First-principles data

Formula, Space group, Method, Remark, Calculated band gap [eV], measured
KPaGeO5, C2/c, HSE06, -, 5.31, -
indium vanadium sulfide (InV9S12), R-3, HSE06, -, 1.02, -
cesium iron oxide (Cs3FeO4), Imm2, HSE06, -, 2.30, -
Ce2EuSi2S8, Cc, HSE06, -, 2.40, -
sodium copper chromium sulfide (NaCuCrS3), P2_1/m, HSE06, -, 0.00, -
LiH2At, Cmcm, HSE06, -, 5.13, -
SrPd2Cu3 intermetallic, P6/mmm, r2SCAN, -, 0.00, -
La2RhIrGe2, Pmc21, HSE06, -, 0.00, -
Ir(SH)S, P2_1/m, HSE06, -, 2.32, -
Bi3PS3, P2_1/m, HSE06, -, 0.82, -
francium indium bromide (FrIn3Br8), P-3m1, HSE06, -, 2.69, -
Cu3Ga3SiSe8, P-4, HSE06, -, 1.98, -
Ba2PbYCu3O7, Cm, r2SCAN, -, 0.09, -
Sm2Co3Ge5, Ibam, r2SCAN, 4f levels left out, 0.00, -
cadmium zirconium fluoride (Cd2ZrF8), I-42m, HSE06, -, 6.86, -
rubidium potassium mercury arsenide (RbKHg2As2), P-3m1, HSE06, -, 0.00, -
Tl2CrZr2Se6, C2/m, HSE06, -, 0.76, -
K2CdI2F2, I4/mmm, HSE06, -, 3.74, -
lanthanum manganese iron oxide (LaMnFeO5), Pbam, HSE06, -, 2.24, -
NiRu3Rh2 intermetallic, P-1, HSE06, -, 0.00, -
calcium manganese niobium nitride (CaMnNb2N4), Cmcm, HSE06, -, 0.00, -
cesium silver promethium chloride (Cs2AgPmCl6), Fm-3m, HSE06, 4f levels left out, 5.25, -
Rh6AuZn5 intermetallic, Immm, r2SCAN, -, 0.00, -
zinc indium tin phosphide (ZnIn2SnP4), I-42m, HSE06, -, 1.46, -
cadmium rhodium fluoride (CdRhF6), R-3, HSE06, -, 2.21, -
scandium titanium antimonide (ScTi2Sb), Cmcm, r2SCAN, -, 0.00, -
sodium mercury nickel fluoride (Na2HgNiF7), Imma, HSE06, -, 3.29, -
zirconium zinc germanide (ZrZn2Ge2), Cmcm, HSE06, -, 0.00, -
Sm2NBr2Cl, C2/m, r2SCAN+rVV10, 4f levels left out, 2.01, -
potassium gold hydride (K2AuH), Cmcm, r2SCAN+rVV10, -, 0.56, -
Lu2O2ICl, C2/m, r2SCAN+rVV10, -, 4.45, -
vacancy-ordered layered perovskite Cs3Bi2Br9, -, HSE06, -, 3.12, "optical gap 2.46 eV (layered vacancy-ordered perovskite, powder, UV-vis reflectance)"